Computed values

[PBEsol+DMFT at 600 K with a fixed double counting, paramagnetic] Cr4Pd (space group I4/mmm), double counting: fixed, bands: pbesol, kelvin: 600: DMFT bandgap E_g in the PM phase = 0.0 eV, largest long-lived local moment along one axis in paramagnetic DMFT = 2.16 μ_B, largest unscreened (instantaneous) local moment along one axis within DMFT = 2.93 μ_B
[r²SCAN+DMFT at 600 K with a fixed double counting, paramagnetic] Co7Ni (space group Fm-3m), double counting: fixed, bands: r2scan, kelvin: 600: DMFT bandgap E_g in the PM phase = 0.0 eV, largest long-lived local moment along one axis in paramagnetic DMFT = 0.61 μ_B, largest unscreened (instantaneous) local moment along one axis within DMFT = 1.56 μ_B
[r²SCAN+DMFT at 600 K with a fixed double counting, paramagnetic] Mn2NbAl (space group Fm-3m), double counting: fixed, bands: r2scan, kelvin: 600: DMFT bandgap E_g in the PM phase = 0.0 eV, largest long-lived local moment along one axis in paramagnetic DMFT = 1.19 μ_B, largest unscreened (instantaneous) local moment along one axis within DMFT = 2.26 μ_B
[PBEsol+DMFT at 600 K with a fixed double counting, paramagnetic] Fe7Al8 (space group Cmmm), double counting: fixed, bands: pbesol, kelvin: 600: DMFT bandgap E_g in the PM phase = 0.0 eV, mass renormalisation factor within DMFT = 2.19, γ_DMFT per f.u. = 120.5 mJ/(mol K²), largest long-lived local moment along one axis in paramagnetic DMFT = 1.00 μ_B, largest unscreened (instantaneous) local moment along one axis within DMFT = 1.92 μ_B
[PBEsol+DMFT at 600 K, paramagnetic] Sr7V8O24 (space group Pm-3m), double counting: following, bands: pbesol, kelvin: 600: DMFT bandgap E_g in the PM phase = 0.0 eV, mass renormalisation factor within DMFT = 1.45, γ_DMFT per f.u. = 45.3 mJ/(mol K²), largest long-lived local moment along one axis in paramagnetic DMFT = 0.23 μ_B, largest unscreened (instantaneous) local moment along one axis within DMFT = 1.53 μ_B
[PBEsol+DMFT at 600 K with a fixed double counting, paramagnetic] La8Fe4Ti4As3N12S (space group P4mm), double counting: fixed, bands: pbesol, kelvin: 600: DMFT bandgap E_g in the PM phase = 0.0 eV, largest long-lived local moment along one axis in paramagnetic DMFT = 2.02 μ_B, largest unscreened (instantaneous) local moment along one axis within DMFT = 2.47 μ_B
[r²SCAN+DMFT at 600 K, paramagnetic] Sr4Tc5O15 (space group R-3m), double counting: following, bands: r2scan, kelvin: 600: DMFT bandgap E_g in the PM phase = 0.0 eV, long-time μ_loc (DMFT) = 2.01 μ_B, instantaneous local moment (DFT+DMFT) = 2.44 μ_B
[r²SCAN+DMFT at 600 K with a fixed double counting, paramagnetic] HfTaCrMn2SiH3 (space group Cm), double counting: fixed, bands: r2scan, kelvin: 600: DMFT bandgap E_g in the PM phase = 0.0 eV, largest long-lived local moment along one axis in paramagnetic DMFT = 1.12 μ_B, largest unscreened (instantaneous) local moment along one axis within DMFT = 2.23 μ_B
[PBEsol+DMFT at 600 K with a fixed double counting, paramagnetic] Ti4GaN2 (space group Cmcm): DMFT bandgap E_g in the PM phase = 0.0 eV, mass renormalisation factor within DMFT = 1.19, γ_DMFT per f.u. = 9.9 mJ/(mol K²), largest unscreened (instantaneous) local moment along one axis within DMFT = 1.56 μ_B, largest long-lived local moment along one axis in paramagnetic DMFT = 0.10 μ_B
[PBEsol+DMFT at 600 K, paramagnetic] BaSrCrRuO6 (space group P63mc), double counting: following, kelvin: 600: DMFT bandgap E_g in the PM phase = 0.8 eV, largest long-lived local moment along one axis in paramagnetic DMFT = 2.80 μ_B, largest unscreened (instantaneous) local moment along one axis within DMFT = 2.98 μ_B
[PBEsol+DMFT at 600 K with a fixed double counting, paramagnetic] Fe3Co4In (space group Im-3m), double counting: fixed, bands: pbesol, kelvin: 600: DMFT bandgap E_g in the PM phase = 0.0 eV, largest long-lived local moment along one axis in paramagnetic DMFT = 2.56 μ_B, largest unscreened (instantaneous) local moment along one axis within DMFT = 2.77 μ_B
[r²SCAN+DMFT at 600 K with a fixed double counting, paramagnetic] Zr2Ta2Mn3 (space group P6/mmm), double counting: fixed, kelvin: 600: DMFT bandgap E_g in the PM phase = 0.0 eV
[r²SCAN+DMFT at 600 K with a fixed double counting, paramagnetic] CrB-type VB (space group Cmcm): DMFT bandgap E_g in the PM phase = 0.0 eV, mass renormalisation factor within DMFT = 1.18, γ_DMFT per f.u. = 1.7 mJ/(mol K²), largest unscreened (instantaneous) local moment along one axis within DMFT = 1.75 μ_B, largest long-lived local moment along one axis in paramagnetic DMFT = 0.05 μ_B [experiment: band gap = 0 eV (metallic, no gap)]
[PBEsol+DMFT at 600 K with a fixed double counting, paramagnetic] TiNb2Co4Zn (space group P4/mmm), double counting: fixed, bands: pbesol, kelvin: 600: DMFT bandgap E_g in the PM phase = 0.0 eV, mass renormalisation factor within DMFT = 1.70, γ_DMFT per f.u. = 39.2 mJ/(mol K²), largest long-lived local moment along one axis in paramagnetic DMFT = 0.48 μ_B, largest unscreened (instantaneous) local moment along one axis within DMFT = 1.75 μ_B
[PBEsol+DMFT at 600 K with J = 0.41 eV and a fixed double counting, paramagnetic] CuAl2-type FeGe2, j: 0.41, double counting: fixed, bands: pbesol, kelvin: 600: DMFT bandgap E_g in the PM phase = 0.0 eV, mass renormalisation factor within DMFT = 1.80, γ_DMFT per f.u. = 22.0 mJ/(mol K²), largest long-lived local moment along one axis in paramagnetic DMFT = 0.60 μ_B, largest unscreened (instantaneous) local moment along one axis within DMFT = 1.66 μ_B [experiment: FeGe2 (I4/mcm): band gap = 0 eV (metallic, no gap)]
[r²SCAN+DMFT at 600 K with a fixed double counting, paramagnetic] Co3Ge (space group Fm-3m), double counting: fixed, bands: r2scan, kelvin: 600: DMFT bandgap E_g in the PM phase = 0.0 eV, largest long-lived local moment along one axis in paramagnetic DMFT = 1.05 μ_B, largest unscreened (instantaneous) local moment along one axis within DMFT = 1.62 μ_B